Computed values

* rhombohedral GaVO3 in R32, rhombohedral: PET-OMat-S (machine-learned potential) c44 71.49 GPa, maximum zone-centre vibrational frequency of the computational cell 617.8 cm^-1
* tetragonal Ga2InP3 in I-4m2, tetragonal: DFT-PBEsol theoretical maximum gap around the Fermi energy 1.145 eV, theoretical HOMO-LUMO gap 1.145 eV
* NiCu3 in Pmmm, (110) surface, 8.3 Å film: MEAM (force field) E_surf 1.24 J/m²
* monoclinic Rh5Ru in C2/m, monoclinic: PET-OMat-S (machine-learned potential) polycrystalline shear modulus in the Voigt-Reuss-Hill approximation 150.5 GPa, Young's modulus E in the Hill approximation 376.7 GPa
* anatase hafnium oxide(110) surface, 5.7 Å thick layer: DFT (LDA) theoretical smallest valence-to-conduction band gap at the same k-point 3.677 eV [expt.: bulk HfO2 (monoclinic, P21/c): smallest direct gap 5.61 eV (powder, 300 K, diffuse reflectance)]
* monoclinic CdZn3MgO5 in Cm, monoclinic: PBE+D3 theoretical energy gap 0.70 eV
* Sc4SeS5, atomically thin sheet: optB88-vdW (remark: doubtful) ionisation energy 6.79 eV
* monoclinic ZrHfS2Te2 in Pm, monoclinic, atomically thin sheet, 2-layer: DFT-r2SCAN (remark: doubtful: the k-mesh, or the interpolation on it, may be too coarse) electronic DOS in a window of about ±0.2 eV centered on the Fermi energy 0.146 states/eV per atom
* rhombohedral Sn2ZnMgO6 in R3, rhombohedral: DFT-PBEsol theoretical energy gap 1.69 eV
* tetragonal Co3Ru2Si5(110) surface in P4/mmm, tetragonal, 6.1 Å thick layer: DFT-r2SCAN (remark: doubtful) electronic DOS in a window of about ±0.2 eV centered on the Fermi energy 0.410 states/eV per atom
* InBNSb in P3m1, (11-20) surface, 3.6 Å film: DFT-r2SCAN theoretical energy gap 1.00 eV
* ZnMn2S4 in Fd-3m: PW91 electronic DOS in a window of about ±0.4 eV centered on the Fermi energy 0.629 states/eV per atom, degree of spin polarisation around E_F -54.48 %, largest atomic spin magnetic moment 2.124 μ_B
* cubic MoV4Ta in F-43m, cubic, substitutional Fe impurity at the vanadium site (Fe_{V}), 1/16 substitution: DFT-r2SCAN substitution energy 0.14 eV
* monoclinic MgSnO2 in P21/m, monoclinic, substitutional Ga impurity at the Sn site (GaSn), 1/8 substitution: DFT-r2SCAN net spin magnetic moment per cell 1 μ_B, largest atomic spin magnetic moment 0.088 μ_B
* cubic NaKSe in F-43m, cubic: SevenNet-l3i5+D3(BJ) (machine-learned potential) V/N 31.3 A^3/atom [expt.: NaKSe (Pnma): volume 28.00 Å³/atom (diffraction)]
* rhombohedral Hf8C5 in R-3m, rhombohedral: DFT-PBE ΔE_f -0.82 eV per atom
* Ge5SiN8 in I-4, Ga substituting for Ge (site 2 of 2), 1 in 10: DFT-r2SCAN lattice parameter a 6.796 Å, unit cell dimension c 6.718 Å, mean distance between the dopant and its 4 nearest neighbours 1.913 Å, change in cell volume per atom 0.846 %
* monoclinic Cd2ZnMg2O5 in Cm, monoclinic: DFT-PBEsol Mg2Zn3O5–Mg2Cd3O5 mixing energy (Cm endmembers as reference) 3.350 meV atom⁻¹
* Cs2Nb2I3Br3 in Amm2, Se substituting for I (5-fold site), 1 in 9: DFT (LDA) substitution energy 0.47 eV
* copper(111) surface, 16.8 Å thick layer: PW91 theoretical energy gap 0.00 eV [expt.: bulk Cu (Fm-3m): band gap 0 eV (a metal, no gap)]
* rhombohedral AlGa4As5 in R3m, rhombohedral, substitutional Sn impurity at the Ga site (SnGa) (site 4 of 4), 1/16 substitution: DFT-PBE substitution energy 1.14 eV
* monoclinic In4P2AsSb(010) surface in Cm, monoclinic, 8.6 Å thick layer: DFT-PBE conduction band minimum below the vacuum level 3.72 eV
* orthorhombic AlIn2As3(010) surface in Imm2, orthorhombic, 6.3 Å thick layer: HSE06@PBE theoretical energy gap 0.99 eV
* In2GaAs3 in P3m1, (11-20) surface, 8.5 Å film: DFT-PBE avg. NN distance r_NN 2.569 Å, film thickness t from the outermost nuclear positions 7.170 Å, smallest interatomic separation 2.473 Å
* η-Sn4Au(001) surface in Ccce, orthorhombic, 13.0 Å thick layer: r2SCAN+rVV10 work function Φ 4.31 eV
* hexagonal VGaC2(11-20) surface in P63mc, hexagonal, 8.2 Å thick layer: WC conduction band minimum below the vacuum level 3.92 eV
* monoclinic ZnCd5S5Se in P2, monoclinic, substitutional Sb impurity at the S site (SbS) (site 2 of 3), 1/10 substitution: DFT-PBEsol lattice parameter a 5.754 Å, length of lattice vector b 5.756 Å, unit cell dimension c 9.410 Å, mean distance between the dopant and its 4 nearest neighbours 2.716 Å, change in cell volume per atom 2.451 %
* hexagonal sodium nitride in P6/mmm, hexagonal: DFT-PBEsol (remark: doubtful) electronic DOS in a window of about ±0.2 eV centered on the Fermi energy 0.101 states/eV per atom
* rhombohedral CdGePAs(11-20) surface in R3m, rhombohedral, 4.1 Å thick layer: SevenNet-l3i5 (machine-learned potential) E_surf 0.34 J/m²
* Sb4SSeTe4 in Pm, sheet, 2 layers: PET-OMat-S+D3(BJ) (machine-learned potential) cleaving energy 0.42 J/m²
* trigonal GaInSSe in P3m1, trigonal, atomically thin sheet, 3-layer: PET-OMAD-S+D3(BJ) (machine-learned potential) cleaving energy 0.53 J/m²
* CuBiOTe in P4/nmm, (100) surface, 8.1 Å film: DFT (LDA) conduction band minimum below the vacuum level 4.03 eV